Within LDA (VWN), the Ti-Zn compound Ti3Zn (space group Pmm2) ((001) plane strained biaxially by -1.5%) is found to have a DOS near EF (about ±0.2 eV) of 1.089 states/eV per atom and a mean Fermi velocity ⟨vF⟩ of 1.597 10⁵ m/s.
Within r2SCAN+D3(BJ), PtPdTe2S2 (space group Pm) (+1.6% biaxial strain in the (001) plane, other dimensions held) is found to have a DOS near EF (about ±0.2 eV) of 0.314 states/eV per atom, an energy relative to the unstrained structure of 12.27 meV per atom and a mean in-plane normal stress in the tension-positive convention of 2.415 GPa.
Within r²SCAN, Pb (space group I4_1/amd) is found to have a DOS near EF (about ±0.2 eV) of 0.561 states/eV per atom and a mean Fermi velocity ⟨vF⟩ of 12.57 10⁵ m/s.
Within PBE, MgAl2CGe (space group P3m1) is found to have a DOS near EF (about ±0.2 eV) of 0.199 states/eV per atom.
the niobium vanadium nitride Nb2VN3 (space group P-6m2) (at 4 GPa) was studied in LAK, where its DOS near EF (about ±0.2 eV) equals 0.093 states/eV per atom.
Within PW91, MoNaSO (space group R3m) is found to have a DOS near EF (about ±0.2 eV) of 0.420 states/eV per atom and a mean Fermi velocity ⟨vF⟩ of 4.438 10⁵ m/s.
Within PBEsol, the Li-Zn compound Li3Zn (space group Fm-3m) is found to have a DOS near EF (about ±0.2 eV) of 0.457 states/eV per atom, a mean Fermi velocity ⟨vF⟩ of 7.420 10⁵ m/s, a G_VRH of 9.33 GPa, a VRH Young's modulus of 24.93 GPa, an elastic stiffness constant C11 of 28.21 GPa and an elastic stiffness constant C12 of 23.93 GPa.
La2ScTiO6 (space group Fm-3m) (on the lattice of La2ScAlO6) was studied in PBEsol, where its DOS near EF (about ±0.2 eV) equals 0.374 states/eV per atom.
ZrTi2VSi4 (space group Pmm2) (on the lattice of TaTi2VSi4) was studied in LAK (remark: doubtful: the k-mesh, or the interpolation on it, may be too coarse), where its DOS near EF (about ±0.2 eV) equals 0.510 states/eV per atom.
Within LDA, RhFeCoSi (space group F-43m) is found to have a DOS near EF (about ±0.2 eV) of 1.488 states/eV per atom, a mean Fermi velocity ⟨vF⟩ of 1.861 10⁵ m/s, a degree of spin polarisation around EF of -66.39 % and a maximum local spin moment of 2.588 μB.
the Ta-Pd compound TaPd (space group P4/nmm) was studied in LDA, where its DOS near EF (about ±0.2 eV) equals 0.563 states/eV per atom and its mean Fermi velocity ⟨vF⟩ equals 4.455 10⁵ m/s.
the yttrium bismuth aluminum oxide Y2BiAlO6 (space group Fm-3m) (at 20 GPa) was studied in PBE, where its DOS near EF (about ±0.2 eV) equals 0.163 states/eV per atom.
the Ru-Ni-Al compound RuNiAl2 (space group P4/mmm) was studied in r²SCAN, where its DOS near EF (about ±0.2 eV) equals 0.335 states/eV per atom and its mean Fermi velocity ⟨vF⟩ equals 5.493 10⁵ m/s.
Within LDA, a free-standing 2D crystal of HgSnTeSe (+1.5% in-plane uniaxial strain perpendicular to the shortest lattice vector, other dimensions fixed) (remark: doubtful: the k-mesh, or the interpolation on it, may be too coarse) is found to have a DOS near EF (about ±0.2 eV) of 0.369 states/eV per atom.
HfSTe (space group P3m1) (uniaxially strained by +1% along [11-20]) was studied in AM05, where its DOS near EF (about ±0.2 eV) equals 0.209 states/eV per atom and its mean Fermi velocity ⟨vF⟩ equals 3.833 10⁵ m/s.
Within vdW-DF-C09, the scandium lutetium titanium oxide ScLuTi2O6 (space group P-3m1) ((10-10) plane strained biaxially by +0.8%) is found to have a DOS near EF (about ±0.2 eV) of 0.455 states/eV per atom, a degree of spin polarisation around EF of 53.02 % and a maximum local spin moment of 0.472 μB.
B2 AlRu (space group Pm-3m) was studied in r²SCAN, where its DOS near EF (about ±0.2 eV) equals 0.747 states/eV per atom, its mean Fermi velocity ⟨vF⟩ equals 5.869 10⁵ m/s, its G_VRH equals 118.6 GPa, its VRH Young's modulus equals 302.0 GPa, its elastic stiffness constant C11 equals 351.0 GPa and its elastic stiffness constant C12 equals 157.9 GPa. Measurements on AlRu (Pm-3m) find a shear modulus of 106 GPa (polycrystal, experimental column of Table 8) and a Young's modulus of 267 GPa (B2).
Within rev-vdW-DF2, NiCoGeSi (space group Pmm2) (remark: doubtful: it relaxed to a cell whose proportions differ from the given one's by over 8%) is found to have a DOS near EF (about ±0.2 eV) of 0.589 states/eV per atom and a mean Fermi velocity ⟨vF⟩ of 2.986 10⁵ m/s.
Within PBEsol, PbBe2Ge2 (space group P4/nmm) (+4.5% uniaxial strain along [100]) (remark: doubtful: the k-mesh, or the interpolation on it, may be too coarse) is found to have a DOS near EF (about ±0.2 eV) of 0.253 states/eV per atom.
WTi3 (space group R-3m) was studied in PBE, where its DOS near EF (about ±0.2 eV) equals 1.809 states/eV per atom and its mean Fermi velocity ⟨vF⟩ equals 2.759 10⁵ m/s.
the Cd-Al compound CdAl (space group R-3m) was studied in optB88-vdW, where its DOS near EF (about ±0.2 eV) equals 0.380 states/eV per atom and its mean Fermi velocity ⟨vF⟩ equals 12.94 10⁵ m/s.
InSbSTe2 (space group R3m) was studied in revTPSS, where its DOS near EF (about ±0.2 eV) equals 0.534 states/eV per atom.
the Ti-Au compound TiAu2 (space group I4/mmm) was studied in revPBE, where its DOS near EF (about ±0.2 eV) equals 0.564 states/eV per atom, its mean Fermi velocity ⟨vF⟩ equals 2.224 10⁵ m/s, its degree of spin polarisation around EF equals 38.55 % and its maximum local spin moment equals 0.223 μB.
Within PBE, the iron nitride Fe4N (space group P-43m) (remark: doubtful) is found to have a DOS near EF (about ±0.2 eV) of 1.137 states/eV per atom.
Ta2Na2P3Cl3 (space group Amm2) was studied in r²SCAN, where its DOS near EF (about ±0.2 eV) equals 0.334 states/eV per atom.
Within LDA, ordered Si0.5Ge0.25Sn0.25 (space group R3m) (under uniaxial strain of -1.5% in the [11-20] direction, other dimensions fixed) is found to have a DOS near EF (about ±0.2 eV) of 0.086 states/eV per atom.
rock-salt VN (space group Fm-3m) was studied in LDA, where its DOS near EF (about ±0.2 eV) equals 0.788 states/eV per atom and its mean Fermi velocity ⟨vF⟩ equals 4.727 10⁵ m/s.
Within r2SCAN+D3(BJ), the strontium zinc germanide SrZn2Ge2 (space group I4/mmm) (at 1.5 GPa) is found to have a DOS near EF (about ±0.2 eV) of 0.173 states/eV per atom.
Within PBE, WGeSi (space group Cmcm) (remark: doubtful) is found to have a DOS near EF (about ±0.2 eV) of 0.177 states/eV per atom.
hexagonal YSi2 was studied in vdW-DF2, where its DOS near EF (about ±0.2 eV) equals 0.623 states/eV per atom and its mean Fermi velocity ⟨vF⟩ equals 6.532 10⁵ m/s.
the Fe-Co-Pt compound Fe6CoPt (space group P4/mmm) was studied in PW91, where its DOS near EF (about ±0.2 eV) equals 0.635 states/eV per atom, its degree of spin polarisation around EF equals -35.90 % and its maximum local spin moment equals 2.725 μB.
Within r²SCAN, ordered PtGe0.25Si0.75 (space group Pm) is found to have a DOS near EF (about ±0.2 eV) of 0.234 states/eV per atom.